Simulation summary

Formula  Symmetry  Case  Method  Remark  Result  experiment
gold diantimonide  Fm-3m  -  r2SCAN  without LO-TO splitting  highest phonon wavenumber at q = 0 (without LO–TO splitting) 95 1/cm  -
2H-copper gallium oxide  -  -  PW91  -  V/N 11.4 Å^3/atom  CuGaO2 (R-3m): volume 11.32 Å³/atom (diffraction)
KAlZr2O6  Amm2  -  PBEsol  -  average electron effective mass 0.65 mₑ  -
MgCdTe2  R3m  -  PBE  without LO-TO splitting  highest phonon wavenumber at q = 0 (without LO–TO splitting) 239 1/cm  -
In2Ga2SSe3  P3m1  -  MACE-MPA-0+D3(BJ) (machine-learned potential)  -  elastic stiffness constant C44 9.54 GPa; polycrystalline Poisson's ratio ν (Hill average) 0.265  -
ZnIn6GeN8  P3m1  -  HSEsol  -  calculated bandgap 0.56 eV  -
ScTeCl  -  atomically thin sheet  r2SCAN  doubtful  lattice parameter b 6.208 angstrom; mean radius of the first coordination shell around the scandium site 2.264 angstrom  -
RhPt  R-3m  -  PBEsol  -  V/N 14.3 Å^3/atom  -
Sr2ScNbO6  Amm2  -  PBEsol  -  G_Hill 69.13 GPa; modulus of elasticity (Hill average) 178.1 GPa; polycrystalline Poisson's ratio ν (Hill average) 0.288; longitudinal wave speed cL in a polycrystal 6.733 km s⁻¹; vt (polycrystal) 3.673 km s⁻¹  -
GeSiN2O  Cc  (100) biaxial strain, ε = +1.5%  PET-OMAD-S (machine-learned potential)  -  ΔE vs. the undeformed cell 4.723 meV/atom; average in-plane stress (tensile positive) 3.734 GPa  -
KScO2  R-3m  +1.6% biaxial strain in the (0001) plane  PBE  -  min. optical phonon freq. at Γ (imag. as negative) 115.6 1/cm  -
CuCo2InO4  C2/m  (001) biaxial strain, ε = +1%  PBEsol  -  distance from Cu to its farthest first-shell neighbor 2.072 angstrom; out-of-plane strain ε⊥ for the (001) orientation -0.897 %  -